First-principles data

According to GGA-PBEsol, Au substituting for Ag in PtAg [Pmmn] (1 in 16) has an a of 2.778 angstrom, a unit-cell edge length b of 4.708 angstrom, a lattice parameter c of 4.831 angstrom, an average distance from the dopant site to its 14 nearest neighbors of 2.946 angstrom and a lattice volume change on a per-atom basis of 0.136 %.
At the rVV10 level, SrBi2O4 [C2/m] shows an a of 19.34 angstrom, a unit-cell edge length b of 4.398 angstrom, a lattice parameter c of 6.104 angstrom and an interaxial angle β in the conventional cell of 94.07 °. Experimentally, SrBi2O4 (C2/m) has a = 19.301, b = 4.356, c = 6.105 Å (X-ray powder diffraction, on the paper's own axes).
According to r2SCAN meta-GGA, NaCrSe2 [P-3m1] has an a of 3.748 angstrom and a lattice parameter c of 6.839 angstrom.
At the r2SCAN meta-GGA level, SrMg4 [I4/m] shows an a of 7.226 angstrom, a lattice parameter c of 5.377 angstrom, a mass density of 2.186 g/cm3, a mean nearest-neighbour (NN) spacing of 3.000 angstrom and a closest atom–atom distance of 2.882 angstrom.
According to r2SCAN meta-GGA, HgI2Mg [R-3m] has an a of 4.145 angstrom, a lattice parameter c of 34.54 angstrom, a mass density of 4.639 g/cm3, a mean nearest-neighbour (NN) spacing of 3.212 angstrom and a closest atom–atom distance of 2.924 angstrom.
According to r2SCAN meta-GGA, a sheet of MgMn2O8 has an a of 5.513 angstrom and a thickness between the outermost atoms of 6.570 angstrom.
At the r2SCAN meta-GGA level, Ge on the Al site (Ge_{Al}) in Al2CaCu2 [I4/mmm] (on 1 of 10 sublattice sites) shows an a of 4.075 angstrom, a lattice parameter c of 10.62 angstrom, an average distance from the dopant site to its 4 nearest neighbors of 2.470 angstrom and a lattice volume change on a per-atom basis of -0.357 %.
At the r2SCAN meta-GGA level, Ca2LaRh [Cmcm] shows an a of 3.958 angstrom, a unit-cell edge length b of 13.09 angstrom, a lattice parameter c of 9.868 angstrom, a mass density of 4.183 g/cm3, a mean nearest-neighbour (NN) spacing of 2.884 angstrom and a closest atom–atom distance of 2.659 angstrom.
According to r2SCAN meta-GGA, Li substituting for Te in alpha-TeO2 [P41212] (25% Li) has an a of 5.113 angstrom, a lattice parameter c of 6.095 angstrom, an average distance from the dopant site to its 4 nearest neighbors of 2.027 angstrom and a lattice volume change on a per-atom basis of -13.41 %.
At the r²SCAN+D3(BJ) level, Te substituting for I (next to 2 Cd) in CdZnI4 [P-4m2] (1 in 16) shows an a of 4.249 angstrom, a lattice parameter c of 12.75 angstrom, an average distance from the dopant site to its 2 nearest neighbors of 2.766 angstrom and a lattice volume change on a per-atom basis of -0.395 %.
At the r2SCAN meta-GGA level, Ir substituting for Cu (site 1 of 2) in Cu3PSe4 [Pmn21] (1 in 12) shows an a of 7.779 angstrom, a unit-cell edge length b of 6.605 angstrom, a lattice parameter c of 6.426 angstrom, an average distance from the dopant site to its 4 nearest neighbors of 2.376 angstrom and a lattice volume change on a per-atom basis of 1.160 %.
At the r2SCAN meta-GGA level, La4AlSbS2 [P2/m] shows an a of 7.678 angstrom, a unit-cell edge length b of 4.309 angstrom, a lattice parameter c of 7.615 angstrom, a mass density of 5.347 g/cm3, a mean nearest-neighbour (NN) spacing of 3.058 angstrom and an average distance between S and its 6 nearest neighbours of 3.028 angstrom.